{"compound": "Mg5ZnO6", "space_group": "C2/m, #12", "method": "r2SCAN+rVV10", "computed minimum vertical band gap [eV]": 4.591}
{"compound": "α-WSi2", "system": "-0.75% axial strain in the [100] direction", "method": "optB88-vdW", "electronic density of states near the Fermi level (within about 0.2 eV) [states/eV per atom]": 0.094, "E_strain [meV per atom]": 0.878, "uniaxial stress σ (positive in tension) [GPa]": -2.789}
{"compound": "ordered In0.75Ga0.25Se0.5S0.5", "space_group": "P3m1, #156", "method": "PET-OMat-S+D3(BJ) (machine-learned potential)", "mean atomic volume [A^3/atom]": 26.6}
{"compound": "cubic BaZrO3", "method": "DFT-r2SCAN", "remark": "doubtful", "hole effective mass (harmonic mean over directions) [m_0]": 1.242}
{"compound": "ZrTi2VSi4", "space_group": "Pmm2, #25", "system": "at 8 GPa", "method": "DFT-PBEsol", "electronic density of states near the Fermi level (within about 0.2 eV) [states/eV per atom]": 0.555}
{"compound": "Sc5InN6", "space_group": "P2/m, #10", "method": "DFT-PBEsol", "heat of formation [eV per atom]": -1.71}
{"compound": "ordered Hf0.5Zr0.5O2", "space_group": "P-4m2, #115", "method": "MACE-MPA-0 (machine-learned potential)", "elastic modulus C11 [GPa]": 332.4, "elastic modulus C12 [GPa]": 233.5, "elastic modulus C13 [GPa]": 59.28, "elastic modulus C33 [GPa]": 276.1, "elastic modulus C44 [GPa]": -12.78}
{"compound": "CsAlH4", "space_group": "I-4m2, #119", "method": "DFT-PBE", "ρ [g/cm^3]": 2.210, "nearest-neighbor distance averaged over all atoms [Å]": 1.883, "cell parameter a [Å]": 7.275, "lattice parameter c [Å]": 4.654, "avg. NN distance at the Cs site (8 neighbors) [Å]": 3.266}
{"compound": "half-Heusler TiPtGe", "space_group": "F-43m", "system": "+0.5% biaxial strain in the (111) plane", "method": "DFT-r2SCAN", "mean atomic volume [A^3/atom]": 17.6}
{"compound": "TiGeO4", "space_group": "R-3m", "method": "DFT-r2SCAN", "computed minimum vertical band gap [eV]": 4.535}
{"compound": "Cu2CdSnO4", "space_group": "P-3m1, #164", "method": "DFT-r2SCAN", "net magnetization [μB per atom]": 0.07}
{"compound": "TaMoS4", "space_group": "P-6m2, #187", "system": "+3% (0001) biaxial strain", "method": "rSCAN", "electronic density of states near the Fermi level (within about 0.2 eV) [states/eV per atom]": 0.410}
{"compound": "cubic perovskite KCdF3", "system": "at 3 GPa", "method": "DFT-r2SCAN", "average electron effective mass [m_0]": 0.47}
{"compound": "AlGaO3", "space_group": "Cm, #8", "method": "PBE+D4", "remark": "doubtful", "hole effective mass (harmonic mean over directions) [m_0]": 3.130}
{"compound": "wurtzite CuCl", "method": "GFN1-xTB (tight binding)", "mean atomic volume [A^3/atom]": 20.9, "measured": "volume 21.25 Å³/atom (diffraction)"}
{"compound": "TiSe2", "space_group": "P4_2/nmc, #137", "system": "at 8 GPa", "method": "PET-MAD-S 1.6 (machine-learned potential)", "mean atomic volume [A^3/atom]": 20.1, "measured": "TiSe2 (P-3m1) at ambient pressure: volume 21.60 Å³/atom (diffraction)"}